Calculated properties

DFT-r2SCAN gives Bi3SbSe3 (space group P21/m) a volume of 33 Å³ per atom.

rev-vdW-DF2 gives WReS4 (space group R3m) a volume of 18 Å³ per atom.

DFT-PBEsol gives MnPtPdSn (space group F-43m) (at 4 GPa) a volume of 16 Å³ per atom.

HSE06+D3 gives CdI2-type HfSe2 a volume of 26 Å³ per atom.

DFT-PBEsol gives Cu2Ni5Ti (space group I4/mmm) (+1.6% biaxial strain in the (001) plane) a volume of 11 Å³ per atom.

SevenNet-l3i5 (machine-learned potential) gives SrAuGa (space group Pnma) a volume of 25 Å³ per atom.

revTPSS gives NaLiBeGeSe4 (space group I-4) (-1% uniaxial strain along [001]) a volume of 23 Å³ per atom.

r²SCAN+rVV10 predicts that GaMnAu4 (space group Cmmm) has a volume of 16 Å³ per atom.

EAM (force field) predicts that AlAg2 (space group Cmmm) (-0.5% uniaxial strain along [010]) (remark: doubtful: it relaxed to a cell whose proportions differ from the given one's by over 8%) has a volume of 17 Å³ per atom.

DFT-r2SCAN gives Ge13SiC2 (space group Cm) (-3% uniaxial strain along [001]) a volume of 19 Å³ per atom.

PBEsol+D3(BJ) gives CH3SiNO (space group Pnma) (at 6 GPa) a volume of 9 Å³ per atom.

DFT-HSE06 gives Cd2Ge3O8 (space group C2/m) a volume of 11 Å³ per atom.

EAM (force field) predicts that Pt3Co3Ni4 (space group P3m1) has a volume of 12 Å³ per atom.

PET-OMat-S (machine-learned potential) predicts that InMnRh2 (space group P4/mmm) has a volume of 16 Å³ per atom.

r²SCAN+D3(BJ) predicts that C9H8BrNS (space group P-1) (remark: doubtful: the cell's symmetry or starting geometry may have kept it from a lower structure) has a volume of 11 Å³ per atom.

DFT-r2SCAN predicts that Cu2UP2O10 (space group C2/m) (+1% biaxial strain in the (010) plane) has a volume of 13 Å³ per atom.

DFT-PBEsol gives PdFe4Hf (space group F-43m) a volume of 13 Å³ per atom.

DFT-PBEsol predicts that AlB2N2As (space group Imm2) has a volume of 10 Å³ per atom.

As measured, TaS2 (Fmm2) at ambient pressure has a volume of 35.06 Å³/atom (diffraction). BEEF-vdW predicts that TaS2 (space group R3m) (at 6 GPa) has a volume of 18 Å³ per atom.

DFT-PBEsol predicts that Al5Co6W (space group Cmmm) (spins ferromagnetic) has a volume of 12 Å³ per atom.

DFT-HSE06 predicts that CaBa3Te2Se2 (space group Ima2) has a volume of 37 Å³ per atom.

When MnBa2S3 (Pnma) is measured, the volume is 26.93 Å³/atom (diffraction). DFT-HSE06 gives MnBa2S3 (space group Pnma) (remark: not the ground state) a volume of 28 Å³ per atom.

DFT-r2SCAN predicts that Al3GaN3Sb (space group Cm) has a volume of 16 Å³ per atom.

Measurements on CaCl2 (Pnnm) find a volume of 28.09 Å³/atom (diffraction). PBEsol+D3 predicts that hydrophilite (CaCl2) has a volume of 26 Å³ per atom.